formula  symmetry  system  observed  method  remark  result
Ru2TiSi  Fm-3m  -  a = 5.96 Å (L2_1, powder, XRD Rietveld refinement)  BLYP  -  lattice parameter a 6.078 Å
rock-salt LaS  Fm-3m  -  -  r2SCAN+rVV10  without LO-TO splitting  maximum zone-center phonon frequency (no LO-TO splitting) 264 1/cm
In₃La  Pm3̄m  -  a = 4.739 Å  SCAN  -  lattice parameter a 4.753 Å
europium oxysulfate (Eu₂O₂(SO₄))  C2/c  -  volume 12.36 Å³/atom (diffraction)  vdW-DF2  -  atomic volume 13.5 Å3/atom
indium orthovanadate (InVO₄)  Cmcm  -  -  vdW-DF2  -  elastic tensor component C33 126 GPa; elastic tensor component C44 41.8 GPa; elastic tensor component C66 32.6 GPa
EuPO4  P21/c  -  b = 6.864 Å (powder X-ray diffraction, on the paper's own axes)  BEEF-vdW  -  lattice parameter a 6.505 Å; cell length b 7.063 Å; unit-cell parameter c 8.227 Å; lattice angle β 126.10 degrees
wurtzite beryllium monoxide  P6₃mc  at the r2SCAN geometry  electronic permittivity 3 (optical dielectric constant)  DFT (PBEsol)  on the structure from r²SCAN  electronic dielectric constant 3.13
TiCu₂Rb₂S₄  P4₂/mcm  -  a = 5.605, c = 13.154 Å (153 K, X-ray diffraction)  optB88-vdW  -  lattice parameter a 5.604 Å; unit-cell parameter c 13.164 Å
osmium sesquisilicide (Os₂Si₃)  Pbcn  -  a = 11.094, b = 8.927, c = 5.551 Å (diffraction, on the paper's own axes)  revPBE+D3  -  lattice parameter a 11.053 Å; cell length b 8.932 Å; unit-cell parameter c 5.543 Å
C40 VSi2  P6422  -  volume 12.82 Å³/atom (diffraction)  r2SCAN0  -  atomic volume 12.2 Å3/atom
Cs2Hg3S4  Ibam  on the r2SCAN+rVV10 structure  band gap 2.81 eV (direct)  TASK  -  calculated energy band gap 3.12 eV
ulexite (NaCaB₅O₆(OH)₆·5H₂O)  -  -  -  RPBE  -  lattice parameter a 6.965 Å; cell length b 9.418 Å; unit-cell parameter c 13.368 Å; unit-cell parameter α 104.07 degrees; lattice angle β 90.14 degrees; lattice angle γ 113.14 degrees